{"formula": "Na3LiBr3Cl", "sg": "R3m", "xc": "GGA-PBE", "mean atomic volume [A^3/atom]": 31.9}
{"formula": "RbAu4In6 intermetallic", "sg": "P-6m2", "xc": "r²SCAN", "a-axis length [Å]": 8.190, "unit-cell edge length c [Å]": 4.480, "expt.": "a = 8.079, c = 4.486 Å (293 K, diffraction)"}
{"formula": "B2 RuTi(1 1 0) surface", "sg": "Pm-3m", "case": "slab thickness = 4.3 Å", "xc": "r²SCAN", "N(E) within ~0.2 eV of EF [states/eV per atom]": 0.716}
{"formula": "ZrTe2 (zirconium telluride)", "sg": "P-3m1", "xc": "LDA", "N(E) within ~0.2 eV of EF [states/eV per atom]": 0.332, "mean carrier speed at the Fermi energy [10⁵ m/s]": 5.386}
{"formula": "beta-HgS", "sg": "F-43m", "case": "(110) surface, 6.2 Å film", "xc": "PW91", "conduction band minimum below the vacuum level [eV]": 4.47}
{"formula": "hexagonal Gd2O3", "sg": "P-3m1", "case": "(0001) surface, 11.7 Å film", "xc": "GGA-PBEsol", "valence band maximum below the vacuum level [eV]": 5.85}
{"formula": "La2Bi intermetallic", "sg": "I4/mmm", "case": "Hf-on-La substitution (5-fold site), 1 in every 20 substituted", "xc": "PET-MAD-S 1.6 (machine-learned potential)", "substitutional energy [eV]": 2.49}
{"formula": "BN", "case": "Si-on-B substitution in a sheet, 1 in every 16 substituted", "xc": "LDA", "net spin magnetic moment per cell [μB]": 1, "maximum local spin moment [μB]": 0.248}
{"formula": "SnSiO4", "sg": "C222_1", "xc": "SevenNet-0 (machine-learned potential)", "mean atomic volume [A^3/atom]": 17.8}
{"formula": "Ge3Si", "sg": "R-3m", "case": "B-on-Si substitution, 1 in every 8 substituted", "xc": "PET-OMAD-S (machine-learned potential)", "substitutional energy [eV]": 0.64}
{"formula": "Zn6AlGa3O12", "sg": "Pm", "xc": "GGA-PBE", "effective mass of electrons [m_0]": 0.19}
{"formula": "TaC (tantalum carbide)", "case": "(11-20)-oriented film, ≈11 Å thick, C → P substitution at the outermost C sites", "xc": "GGA-PBEsol", "N(E) within ~0.2 eV of EF [states/eV per atom]": 0.730}